Simulation summary

[r2SCAN meta-GGA] L12 VPt₃, +1% [111] uniaxial strain: density of states within about 0.2 eV of the Fermi level = 0.934 states/eV per atom, spin polarisation near the Fermi level = 60.87 %, largest spin moment on one atom = 1.739 μB, energy relative to the unstrained cell = 1.636 meV/atom, uniaxial stress, positive in tension = 3.497 GPa; vs experiment: unstrained VPt3 (phase not stated): ordered moment 1 μB (for V, 1.7 K, atomically ordered)
[r²SCAN+D3(BJ)] Ba2 Bi2 Ca3 O2 (P4̄m2, no. 115) (remark: doubtful: it includes the strain energy of another functional's geometry): energy of mixing from Ba5Bi2O2 and Ca5Bi2O2 in the P4/mmm structure = 74.60 meV/atom
[HSE06+D3(BJ)] 1T-TaS₂, +2.4% [112̄0] uniaxial strain: volume = 18 Å³ per atom; vs experiment: unstrained TaS2 (Fmm2): volume 35.06 Å³/atom (diffraction)
[r²SCAN+rVV10] tetradymite (Bi2Te2S) (R-3m), -3% uniaxial strain along [11-20], other dimensions held: lowest optical phonon at the zone centre (negative if imaginary) = 36.38 cm⁻¹
[DFT (PBEsol)] In1 Rb1 S4 Y2 (P6̄m2, no. 187): formation energy = -1.7 eV per atom
[r²SCAN+D3(BJ)+SOC] As3 Ga2 In3 P2 (C2, no. 5): hole mass (harmonic mean over directions) = 0.128 m_e
[SevenNet-l3i5 (machine-learned potential)] Mo1 Pd4 (I4/m, no. 87): formation energy = -0.1 eV per atom
[r2SCAN meta-GGA] Cd1 Cu2 Ge1 S3 Se1 (Cm, no. 8): lowest optical phonon at the zone centre (negative if imaginary) = 56.94 cm⁻¹